1. TaNbCP (11-20) (P-6m2, #187), slab thickness = 6.1 Å: DFT (PBEsol) work function 4.65 eV
2. ordered GaSe0.625S0.375, neutral gallium vacancy (V(Ga)) (site 1 of 8) in a sheet, 32 atoms/cell: DFT (PBEsol) (remark: doubtful) work function 5.96 eV
3. B20 RuGe (001) (P2_13, #198), slab thickness = 4.8 Å: DFT (PBEsol) work function 4.73 eV
4. VSi2, slab cut parallel to the (001) plane, thickness ~10 Å, Ta replacing the outermost V atoms: SCAN work function 3.90 eV
5. graphite (C) (P63/mmc), sheet, 5 layers: DFT-LDA work function 4.51 eV [lab value: C (P63/mmc): work function = 4.8 eV (film, 7 layers, Kelvin probe force microscopy in ultra-high vacuum)]
6. V2Cl (001) (C222, #21), slab thickness = 11.5 Å: DFT (PBE) work function 4.52 eV
7. TiNbSi4 (110) (F222, #22), slab thickness = 8.3 Å: DFT (PBEsol) work function 4.21 eV
8. Nb (110), slab thickness = 4.6 Å: DFT (PBEsol) work function 4.54 eV [lab value: work function = 4.63 eV ((110) face)]